Computed values

Sc$_{4}$ZnC$_{2}$Pb [P$\bar{6}$m2]
functional: PET-OMAD-S (machine-learned potential)
remark: without LO-TO splitting
highest phonon wavenumber at q = 0 (without LO–TO splitting): 490 cm⁻¹

Ba$_{2}$NaRbP$_{2}$ [P$\bar{4}$m2]
functional: PBEsol
Debye temperature from elastic constants: 175.2 K

MoPt2 [Immm], at 8 GPa
functional: rev-vdW-DF2
volume per atom: 14.8 Å3/atom
experiment: MoPt2 (Immm) at ambient pressure: volume 14.77 Å³/atom (diffraction)

LaH2Br [R-3m], +1.5% shear strain between [11-20] and [0001]
functional: HSE06+D3
calculated energy band gap: 3.19 eV

VTi$_{2}$Si$_{2}$ [P4/mbm]
functional: PET-OMAD-S (machine-learned potential)
volume per atom: 14.2 Å3/atom

Ga$_{2}$Cu$_{2}$Eu [P4/nmm]
functional: MACE-MPA-0 (machine-learned potential)
volume per atom: 18.4 Å3/atom

AgSc$_{5}$S$_{8}$ [F$\bar{4}$3m], +1% biaxial (111) strain at constant perpendicular cell length
functional: PBEsol
E(ε) − E(0): 2.084 meV atom⁻¹
half-trace of the in-plane stress tensor (compression negative): 1.675 GPa

CuThNO [P4/nmm]
functional: sX-LDA
calculated smallest direct gap: 1.409 eV
50th-percentile optical transition energy: 6.103 eV

Co$_{6}$WTa [Pmm2], -2% biaxial strain parallel to (001)
functional: HSE06
calculated energy band gap: 0.00 eV

Pb$_{3}$O$_{4}$ [P2$_{1}$/c], lattice parameters set to Sn$_{3}$O$_{4}$ values
functional: HSE06
calculated smallest direct gap: 2.923 eV

B$_{6}$P$_{2}$AsSb$_{3}$ [P3m1]
functional: PBEsol
lowest optical phonon frequency at Γ (imaginary shown as negative): 62.63 cm⁻¹

ZnPd$_{2}$MgSr [I$\bar{4}$m2]
functional: HSE06
lowest optical phonon frequency at Γ (imaginary shown as negative): 88.62 cm⁻¹

Ga$_{2}$NP [R3m], pressurized to 8 GPa
functional: PET-MAD-S 1.6 (machine-learned potential)
volume per atom: 14.7 Å3/atom

ZrHfSi [I4/mmm]
functional: BLYP
DOS near E$_{F}$ (about ±0.2 eV): 0.636 states/eV per atom

GdSH [P4/nmm], at 6 GPa
functional: r2SCAN+SOC
largest atomic spin magnetic moment: 6.734 μ_B
magnitude of the largest atomic orbital magnetic moment: 0.006 μ_B

Ag$_{4}$Cu$_{4}$Co [I4/mmm]
functional: PBEsol
remark: not the ground state
second-order elastic constant C$_{13}$: 131.4 GPa
second-order elastic constant C$_{33}$: 154.2 GPa
second-order elastic constant C$_{44}$: 76.34 GPa
largest atomic spin magnetic moment: 1.532 μ_B
Voigt-Reuss-Hill Poisson ratio ν$_{VRH}$: 0.372
polycrystalline longitudinal sound velocity: 4.392 km/s